Calculations on SiGe in P-3m1 with PBE yield a lowest zone-centre optic mode frequency (negative when imaginary) of 74.81 cm^-1.

Calculations on the magnesium hafnium titanium oxide Mg4HfTiO8 in P2221 (+1.6% biaxial strain in the (001) plane) with AM05 yield a calculated VBM–CBM gap of 3.57 eV.

With PBEsol, we obtain for bct tin in I4/mmm a volume per atom of 26.2 Å³/atom. As measured, it has a volume of 29.51 Å³/atom (diffraction).

With PBEsol, we obtain for the hafnium zirconium oxide Hf3ZrO8 in P-42m (+2% biaxial strain in the (001) plane, other dimensions held) a lowest zone-centre optic mode frequency (negative when imaginary) of -25.64 cm^-1, an average high-frequency dielectric constant of 5.261, a directionally averaged long-wavelength refractive index of 2.294 and a n_e − n_o of -0.155.

With PBEsol, we obtain for alpha-iron an electronic density of states near the Fermi level (within about 0.2 eV) of 0.941 states/eV per atom, a mean magnitude of the group velocity on the Fermi surface of 4.129 10⁵ m/s, a degree of spin polarisation around E_F of 46.48 %, a Hill shear modulus of 102.0 GPa, an E_Hill of 264.7 GPa and a second-order elastic constant C11 of 313.2 GPa. In the lab, it shows a shear modulus of 81.6 GPa (293 K, soft), a Young's modulus of 197 GPa (298 K) and a C11 of 228 GPa (single crystal, 298 K, adiabatic).

With vdW-DF, we obtain for the gallium tantalum selenide GaTaSe4 in Cmmm (on the lattice of CrTaSe4) a calculated VBM–CBM gap of 0.00 eV.

With PBE+D3(BJ), we obtain for As8S9 in R-3m a calculated density of 4.345 g/cc, a mean distance to the closest neighbouring atom of 2.524 Å, a unit cell dimension a of 3.623 Å, a lattice constant c of 89.56 Å and a mean first-shell distance at the S site of 2.673 Å. When As8S9 (alacranite, P2/c) is measured, the density is 3.43 g/cm³ (calculated from cell, X-ray cell).

With PBE, we obtain for molybdenum ditelluride (MoTe2) in Pa-3 an electronic density of states near the Fermi level (within about 0.4 eV) of 0.556 states/eV per atom, a degree of spin polarisation around E_F of -58.59 %, a Hill shear modulus of 40.18 GPa, an E_Hill of 103.7 GPa, a second-order elastic constant C11 of 156.7 GPa and a second-order elastic constant C12 of 45.01 GPa.

Calculations on HgZnSTe in R3m (at 8 GPa) with r2SCAN (remark: without LO-TO splitting) yield an ω_max(Γ) of 346 cm^-1.

With r2SCAN, we obtain for CsCu2Br3 in Cmcm (-1% uniaxial strain along [010]) a unit cell dimension a of 9.682 Å, a unit-cell parameter b of 12.50 Å, a lattice constant c of 5.798 Å, a calculated density of 4.731 g/cc, a mean distance to the closest neighbouring atom of 2.671 Å and a minimum distance from Cs to its nearest neighbors of 3.681 Å. When CsCu2Br3 (Cmcm) is measured, a = 9.871, b = 12.348, c = 5.813 Å (diffraction, on the paper's own axes).

Calculations on Mo3Si5C8 in P3m1 (-0.75% biaxial strain in the (0001) plane) with r2SCAN yield a calculated VBM–CBM gap of 0.00 eV.

Calculations on Ag5BiS4Cl2 in Amm2 with PBEsol yield a calculated density of 5.848 g/cc, a mean distance to the closest neighbouring atom of 2.499 Å, a unit cell dimension a of 7.612 Å, a unit-cell parameter b of 11.72 Å, a lattice constant c of 6.030 Å and a ⟨d⟩ from the Bi site to its 4 NNs of 2.530 Å.

Calculations on the zinc tin chloride ZnSnCl6 in R-3 with MACE-MPA-0 (machine-learned potential) yield a second-order elastic constant C44 of 13.59 GPa, a Poisson's ratio (Voigt–Reuss–Hill average) of 0.226, a longitudinal wave speed c_L in a polycrystal of 3.315 km/s, a transverse wave speed c_T in a polycrystalline solid of 1.973 km/s and a Debye temperature from elastic wave velocities of 221.8 K.

With r2SCAN, we obtain for the hafnium titanium carbide HfTiC2 in C2/m (+1.2% biaxial strain in the (100) plane) a maximum distance from C to its first-shell neighbors of 2.325 Å and an out-of-plane strain normal to (100) of -0.627 %.

With PBE, we obtain for Te3MoO12 in R-3 (+1% biaxial strain in the (0001) plane, other dimensions held) a mean in-plane normal stress in the tension-positive convention of 2.339 GPa.

With HSEsol, we obtain for Ba2ZrTiO6 in P4mm a calculated VBM–CBM gap of 3.86 eV. As measured, Ba2ZrTiO6 (alloy, Pm-3m) has a band gap of 3.3 eV (diffuse reflectance).